Simulation summary

compound & symmetry & case & theory & result & measured \\
\hline
PdSn & No. 62 & - & BEEF-vdW & atomic volume 20.5 Å3/atom & volume = 18.74 Å³/atom (diffraction) \\
BeHg3S2Se2 & No. 35 & - & revM11 & calculated lowest direct bandgap 5.611 eV & - \\
YCu2GeP & I4mm & - & MACE-MPA-0 (machine-learned potential) & atomic volume 16.1 Å3/atom & - \\
ScBr2I & No. 12 & ε_biax = +2.4% in the (001) plane, all other strains zero & rev-vdW-DF2 & calculated lowest direct bandgap 2.595 eV & - \\